First-principles data

Fe3Ir2Ni5 (P3m1); PBEsol; volume: 11.6 Å³/atom
CoNi<sub>5</sub> (C2/m); r2SCAN+SOC; density of states within about 0.2 eV of the Fermi level: 0.982 states/eV per atom; largest spin moment on one atom: 1.927 μB; largest orbital moment on one atom, in size: 0.078 μB
AgZnTe2 (Cm); PBEsol; volume: 28.8 Å³/atom
α-SnSe (Pnma), +1.5% uniaxial strain along [001]; r2SCAN+rVV10; volume: 27.5 Å³/atom; vs experiment: unstrained SnSe (Fm-3m): volume 27.27 Å³/atom (diffraction)
CaN2Sn (P4/nmm); r2SCANh; onset of strong absorption (10 per μm): 3.260 eV; reflectance at 589 nm: 18.99 %; refractive index at 589 nm: 2.545; extinction coefficient at 589 nm: 0.002; refractive index at 193 nm: 2.326; extinction coefficient at 193 nm: 1.221
C<sub>4</sub>Cl<sub>3</sub>CoO<sub>4</sub>Pb (R3); rVV10; volume: 20.0 Å³/atom
Cd<sub>2</sub>Zn<sub>4</sub>S<sub>5</sub>Te (P3); evGW0@r2SCAN; theoretical smallest direct gap: 2.964 eV
α-NiMoO4 (C2/m), +2.4% biaxial strain in the (100) plane; v2-sregTM; net moment: 0.33 μB/atom
Ti6Ga2Se (Fm-3m); SG4; shear modulus (Hill average): 39.95 GPa; Young's modulus (Hill average): 107.3 GPa; elastic constant C11: 159.3 GPa; elastic constant C12: 90.66 GPa; elastic constant C44: 44.18 GPa
C<sub>2</sub>CuN<sub>2</sub>Se<sub>2</sub> (C2/m); rVV10; volume: 18.2 Å³/atom
AuGaSe<sub>2</sub> (P4<sub>2</sub>/m); HSE06+BSE; binding energy of the lowest direct exciton: 0.694 eV; energy of the lowest bright exciton: 3.250 eV; reflectance at 589 nm: 17.80 %; refractive index at 589 nm: 2.459
BiCrF<sub>6</sub> (R-3); HSE06; volume: 16.5 Å³/atom